Calculated properties

XeC2O4F2 [C2/m, #12], under biaxial strain of -1.5% in the (100) plane by rVV10 => lattice constant a 6.363 Å, lattice constant b 9.887 Å, lattice constant c 4.742 Å, density 2.868 g/cm³, mean distance to the nearest neighbour 1.467 Å, shortest distance from Xe to its first shell of neighbours 2.057 Å
GaPd2Ti2Sb [Fdd2, #43] by HSE06 hybrid DFT => lattice constant a 8.545 Å, lattice constant b 8.548 Å, lattice constant c 12.06 Å, density 7.540 g/cm³, mean distance to the nearest neighbour 2.572 Å
InNaAs [C2/m, #12], under biaxial strain of +1% in the (001) plane by DFT (PBEsol) => lattice constant a 10.99 Å, lattice constant b 4.154 Å, lattice constant c 7.555 Å, density 4.764 g/cm³, mean distance to the nearest neighbour 2.813 Å, shortest distance from In to its first shell of neighbours 2.712 Å
wurtzstannite CdCu2GeS4, under biaxial strain of +0.5% in the (010) plane by HSE06 hybrid DFT => lattice constant a 7.775 Å, lattice constant b 6.549 Å, lattice constant c 6.348 Å, density 4.525 g/cm³, mean distance to the nearest neighbour 2.293 Å, shortest distance from S to its first shell of neighbours 2.231 Å; vs experiment: CdCu2GeS4 (Pmn21): a = 7.705 Å (powder X-ray diffraction, on the paper's own axes); unstrained CdCu2GeS4 (orthorhombic, Pmn21): density 4.6 g/cm³ (from X-ray cell)
InAgS2 [R-3m, #166], pressurized to 8 GPa by HSE06 hybrid DFT => lattice constant a 3.685 Å, lattice constant c 18.72 Å, density 6.489 g/cm³, mean distance to the nearest neighbour 2.612 Å, shortest distance from S to its first shell of neighbours 2.586 Å, longest distance from S to its first shell of neighbours 2.693 Å; vs experiment: InAgS2 (chalcopyrite, I-42d) at ambient pressure: density 5 g/cm³ (X-ray); InAgS2 (R-3m) at ambient pressure: a = 3.76, c = 19.364 Å (diffraction)
In3ScS6 [R-3, #148], under biaxial strain of -1% in the (10-10) plane by r2SCAN meta-GGA => lattice constant a 6.604 Å, lattice constant c 34.98 Å, density 4.432 g/cm³, mean distance to the nearest neighbour 2.548 Å, shortest distance from Sc to its first shell of neighbours 2.549 Å, longest distance from Sc to its first shell of neighbours 2.616 Å
Nb2MoWS6Se2 [P1], -3% biaxial strain in the (001) plane by r²SCAN+D3(BJ) => lattice constant a 6.217 Å, lattice constant b 6.385 Å, lattice constant c 6.581 Å, density 6.208 g/cm³, mean distance to the nearest neighbour 2.427 Å, shortest distance from Nb to its first shell of neighbours 2.425 Å
C4N5S3 [P-1, #2], pressurized to 4.5 GPa by r²SCAN+D3(BJ) => lattice constant a 3.911 Å, lattice constant b 8.039 Å, lattice constant c 9.430 Å, density 2.563 g/cm³, mean distance to the nearest neighbour 1.424 Å
Mn2CoAl3 [P4/mmm], -3% biaxial strain in the (001) plane by DFT (PBEsol) => lattice constant a 2.684 Å, lattice constant c 10.00 Å, density 5.756 g/cm³, mean distance to the nearest neighbour 2.500 Å, shortest distance from Mn to its first shell of neighbours 2.573 Å, longest distance from Mn to its first shell of neighbours 2.684 Å
Mg3ZnO4 [Pmmm], +1% biaxial strain in the (100) plane by DFT (PBEsol) => lattice constant a 2.977 Å, lattice constant b 4.266 Å, lattice constant c 6.033 Å, density 4.383 g/cm³, mean distance to the nearest neighbour 2.112 Å, shortest distance from O to its first shell of neighbours 2.096 Å
PbCdSTe [R3m] by HSE06 hybrid DFT => lattice constant a 4.251 Å, lattice constant c 41.52 Å, density 7.348 g/cm³, mean distance to the nearest neighbour 2.947 Å, shortest distance from Cd to its first shell of neighbours 2.809 Å, longest distance from Cd to its first shell of neighbours 3.046 Å
NiPtZr2 [P21/m, #11] by r2SCAN meta-GGA => lattice constant a 5.395 Å, lattice constant b 4.165 Å, lattice constant c 6.727 Å, density 10.10 g/cm³, mean distance to the nearest neighbour 2.716 Å, β of the conventional cell 108.5 °
ZnLiKO2 [C2/m, #12], uniaxial strain ∥ [001]: +1.2% by r2SCAN meta-GGA => lattice constant a 10.77 Å, lattice constant b 3.329 Å, lattice constant c 8.304 Å, density 3.711 g/cm³, mean distance to the nearest neighbour 2.120 Å, shortest distance from O to its first shell of neighbours 1.918 Å
GaMnNi2 [I4/mmm, #139], pressurized to 15 GPa by DFT (PBEsol) => lattice constant a 3.642 Å, lattice constant c 6.532 Å, density 9.278 g/cm³, mean distance to the nearest neighbour 2.446 Å, shortest distance from Mn to its first shell of neighbours 2.446 Å, longest distance from Mn to its first shell of neighbours 2.575 Å; vs experiment: GaMnNi2 (L21, Fm-3m) at ambient pressure: density 8.13 g/cm³ (293 K, X-ray density from cell 5.827 A, X-ray diffraction); GaMnNi2 (non-modulated tetragonal martensite, I4/mmm) at ambient pressure: a = 3.852, c = 6.58 Å
LiLuCl4 [I41/a] by r2SCAN meta-GGA => lattice constant a 6.352 Å, lattice constant c 12.95 Å, density 4.117 g/cm³, mean distance to the nearest neighbour 2.409 Å, shortest distance from Li to its first shell of neighbours 2.357 Å, longest distance from Li to its first shell of neighbours 2.357 Å
Co3GeTe4 [I-42m, #121], without spin polarization by r2SCAN meta-GGA => lattice constant a 5.770 Å, lattice constant c 11.52 Å, density 6.580 g/cm³, mean distance to the nearest neighbour 2.468 Å
Sb2S2Te [I4/mmm, #139] by r2SCAN meta-GGA => lattice constant a 4.504 Å, lattice constant c 12.65 Å, density 5.630 g/cm³, mean distance to the nearest neighbour 2.856 Å
CuBaSbTe3 [P21/m, #11] by HSE06 hybrid DFT => lattice constant a 9.440 Å, lattice constant b 4.418 Å, lattice constant c 9.735 Å, density 5.952 g/cm³, mean distance to the nearest neighbour 2.923 Å, β of the conventional cell 104.2 °
Sn3Rh5 [Cmmm, #65] by r2SCAN meta-GGA => lattice constant a 7.347 Å, lattice constant b 8.420 Å, lattice constant c 4.146 Å, density 11.27 g/cm³, mean distance to the nearest neighbour 2.697 Å, shortest distance from Rh to its first shell of neighbours 2.611 Å
RhCr [Pmma, #51] by r2SCAN meta-GGA => lattice constant a 4.150 Å, lattice constant b 2.641 Å, lattice constant c 4.585 Å, density 10.24 g/cm³, mean distance to the nearest neighbour 2.548 Å, shortest distance from Rh to its first shell of neighbours 2.556 Å
WCl3Br [C2/m, #12] by r²SCAN+D3(BJ) => lattice constant a 12.13 Å, lattice constant b 6.606 Å, lattice constant c 8.008 Å, density 5.039 g/cm³, mean distance to the nearest neighbour 2.380 Å, β of the conventional cell 130.5 °
Ca4Ir2PdPtN4 [Fmmm] by r2SCAN meta-GGA => lattice constant a 7.429 Å, lattice constant b 7.619 Å, lattice constant c 14.24 Å, density 7.434 g/cm³, mean distance to the nearest neighbour 2.110 Å
CuPtRhTi [Pmmm, #47] by r2SCAN meta-GGA => lattice constant a 3.526 Å, lattice constant b 3.875 Å, lattice constant c 4.038 Å, density 12.32 g/cm³, mean distance to the nearest neighbour 2.620 Å, shortest distance from Ti to its first shell of neighbours 2.620 Å
SnSi8C [R3m, #160], pressurized to 6 GPa by r2SCAN meta-GGA => lattice constant a 3.705 Å, lattice constant c 46.20 Å, density 3.223 g/cm³, mean distance to the nearest neighbour 2.208 Å, shortest distance from Si to its first shell of neighbours 1.866 Å, longest distance from Si to its first shell of neighbours 2.517 Å